crystal; space group; system; expt.; method; remark; result
CrTiN2; P4/mmm, no. 123; -; -; GGA-PBEsol; -; "mean density of states in a window of roughly ±0.2 eV centred on EF 0.394 states/eV per atom; Fermi velocity averaged over the Fermi surface 4.922 10⁵ m/s; largest atomic spin magnetic moment 2.288 μB"
ordered Ge0.25Si0.75O2; C2, no. 5; -2.4% uniaxial strain along [010]; -; GGA-PBEsol; -; "unit-cell edge length a 7.131 Å; cell parameter along the b axis 6.940 Å; cell length c 7.000 Å; theoretical density 2.731 g/cm³; average distance from each atom to its closest neighbor 1.634 Å; minimum first-shell distance around O 1.620 Å"
In3Ga2As2Sb3; Cm, no. 8; -1.5% uniaxial strain along [100]; -; SevenNet-l3i5 (machine-learned potential); -; V/N 31 Å^3/atom
CoPtPdAg; Pmmm, no. 47; -; -; EAM (force field); without LO-TO splitting; highest optical phonon frequency at Γ 228 cm^-1
LaAuAl; P6_3/mmc, no. 194; -; -; r²SCAN; -; mean density of states in a window of roughly ±0.2 eV centred on EF 0.916 states/eV per atom
Au; -; -; C44 = 42 GPa (fcc), Poisson's ratio = 0.425 (fcc, 293 K), longitudinal speed of sound = 3240 m/s, or 3.24 km/s (293 K, hard drawn), transverse speed of sound = 1200 m/s (293 K, hard-drawn), Debye temperature = 170 K (fcc); GGA-PBE; -; "elastic stiffness constant C44 26.23 GPa; Voigt-Reuss-Hill Poisson ratio ν_VRH 0.438; polycrystalline longitudinal sound velocity 3.007 km s⁻¹; polycrystalline transverse sound velocity 1.002 km s⁻¹; Debye temperature ΘD from the average sound velocity 129.7 K"
B1 ZrN; -; -1.6% uniaxial strain along [001]; unstrained ZrN (B1, Fm-3m): density = 7.3 g/cm³ (X-ray); GGA-PBE; -; "theoretical density 7.283 g/cm³; average distance from each atom to its closest neighbor 2.260 Å; minimum first-shell distance around N 2.260 Å; longest N–X distance (X = first-shell neighbor) 2.304 Å; average transverse strain 0.299 %"
BaMg2F6; P-3m1, no. 164; -; -; PET-MAD-S 1.6+D3(BJ) (machine-learned potential); without LO-TO splitting; highest optical phonon frequency at Γ 616 cm^-1
Cr2Tl; I4/mmm, no. 139; +1.5% biaxial strain in the (001) plane; -; DFT-LDA; -; "mean density of states in a window of roughly ±0.2 eV centred on EF 0.967 states/eV per atom; Fermi velocity averaged over the Fermi surface 2.865 10⁵ m/s"
AgBiO2; R-3m, no. 166; +1.5% biaxial strain in the (0001) plane; -; r²SCAN; -; V/N 19 Å^3/atom
LiMnNBr; P-6m2; at 4 GPa; -; PBE+D3(BJ); -; "mean density of states in a window of roughly ±0.2 eV centred on EF 0.473 states/eV per atom; spin polarization around the Fermi energy 11.17 %; largest atomic spin magnetic moment 3.693 μB"
rutile SnO2; P4_2/mnm, no. 136; -1% biaxial strain in the (110) plane; unstrained SnO2 (P42/mnm): volume = 11.91 Å³/atom (diffraction); SevenNet-0 (machine-learned potential); -; V/N 12 Å^3/atom
hexagonal MnSb; -; no spin; -; MS2; -; mean density of states in a window of roughly ±0.4 eV centred on EF 0.881 states/eV per atom
MoNbN2; P4/mmm, no. 123; -; -; RPBE; -; E_f -0.5 eV per atom
Fe4B3; C2/c; -; -; GGA-PBEsol; -; E_f -0.4 eV per atom
TiAl3-type Pd3In; I4/mmm, no. 139; started as I4/mmm (form 2); -; r²SCAN; -; "mean density of states in a window of roughly ±0.2 eV centred on EF 0.359 states/eV per atom; Fermi velocity averaged over the Fermi surface 7.342 10⁵ m/s; Voigt–Reuss–Hill shear modulus 47.94 GPa; isotropic Young's modulus in the Voigt–Reuss–Hill (VRH) scheme 130.8 GPa; elastic stiffness constant C11 208.2 GPa; elastic stiffness constant C12 121.3 GPa"